Calculated properties

compound & space group & case & expt. & functional & remark & result \\
\hline
InGa3O6 & R3 & - & - & PBEsol & - & highest zone-centre vibration of the computed cell 648.6 cm⁻¹; energy of mixing from In2O3 and Ga2O3 in the R-3c structure 21.35 meV/atom \\
tetragonal lanthanum oxychloride & - & (100)-oriented surface, t$_{film}$ = 4.1 Å & - & PBE+D3(BJ) & doubtful: it includes the strain energy of another functional's geometry & surface energy 0.6 J/m2 \\
Al$_{4}$CoIr & P4/mmm & - & - & PBEsol & - & density of states within about 0.4 eV of the Fermi level 0.383 states/eV per atom \\
HfSn & - & (11-20) slab, thickness t ≈ 8 Å & - & PBEsol & - & calculated band gap 0.0 eV \\
PbPtTh & P-62m & - & - & r2SCAN & - & density of states within about 0.4 eV of the Fermi level 0.592 states/eV per atom \\
CuPt-ordered AsGa$_{2}$P & - & - & - & PBE & - & lattice constant a 3.979 Å; lattice constant c 19.51 Å \\
MgSiN2 & P3m1 & - & MgSiN2 (Pna21): band gap 5.6 eV (X-ray emission and absorption) & HSE06@PBE & - & calculated band gap 2.9 eV \\
CoCu$_{2}$S$_{4}$Si & I-42m & neutral Si vacancy (V$_{\mathrm{Si}}$), 32-atom simulation cell, with respect to the elemental phases & - & PBE & not the ground state & defect formation energy 2.8 eV \\
N$_{2}$TiZr & Pmmn & (010)-oriented surface, t$_{film}$ = 6.7 Å & - & optB86b-vdW & - & work function 2.8 eV \\
CuGaTe2 & R3m & P substituting for Te (next to 1 Cu and 3 Ga), 7.14% P & - & r2SCAN & - & density of states within about 0.4 eV of the Fermi level 0.154 states/eV per atom \\
bct tin & I4/mmm & - & - & PBEsol & - & density of states within about 0.4 eV of the Fermi level 0.529 states/eV per atom \\
chalcopyrite AGS & I-42d & (110)-oriented surface, t$_{film}$ = 8.0 Å & - & PBE & - & ionization energy 5.9 eV \\
GaS & R-3m & - & GaS (P63/mmc): volume 21.57 Å³/atom (diffraction) & PBE+D3(BJ) & - & volume 22 Å³/atom \\
NbO$_{4}$V & Imm2 & F replacing O (F$_{\mathrm{O}}$) (next to 1 Nb and 2 V), 25% F substitution & - & PBEsol & - & lattice constant a 3.902 Å; lattice constant b 5.650 Å; lattice constant c 10.05 Å; mean distance from the doped site to its 3 nearest neighbours 2.074 Å; change in volume per atom 5.228 % \\
cubic gallium(III) phosphide & - & neutral antisite Ga on the P sublattice (Ga$_{\mathrm{P}}$), Ga-rich limit, 32-atom supercell & - & PBE & - & defect formation energy 1.8 eV \\
Cu2Sb-type dimanganese arsenide & - & - & - & PBEsol & doubtful: it includes the strain energy of another functional's geometry & energy of formation -0.2 eV/atom \\
Ge$_{6}$Pb$_{2}$Si$_{3}$Sn & P31m & (10-10)-oriented surface, t$_{film}$ = 18.7 Å & - & MACE-MPA-0+D3(BJ) (machine-learned potential) & - & surface energy 0.7 J/m2 \\
Ga2AlPAs2 & P3m1 & (11-20) surface, 7.9 Å film & - & PBE & - & electron affinity 4.1 eV \\
wurtzite cadmium(II) oxide & - & (10-10)-oriented surface, t$_{film}$ = 9.3 Å & - & PBE & - & ionization energy 5.5 eV \\
FeAsS & P21/c & - & - & PBEsol & - & mean distance from As to its 4 nearest neighbours 2.373 Å \\
Hf$_{2}$S$_{6}$Zr & - & freestanding sheet & - & HSE06@PBE & - & ionization energy 7.0 eV \\
NaCl-type tin monophosphide & - & - & - & PBE & - & energy of formation 0.0 eV/atom \\
CoCuIrNi & Pmm2 & (110)-oriented surface, t$_{film}$ = 6.4 Å & - & PBE & - & work function 5.1 eV \\
AlB2-type titanium diboride & P6/mmm & neutral B vacancy (V$_{\mathrm{B}}$), 24-atom supercell & - & TPSS & - & density of states within about 0.4 eV of the Fermi level 0.269 states/eV per atom \\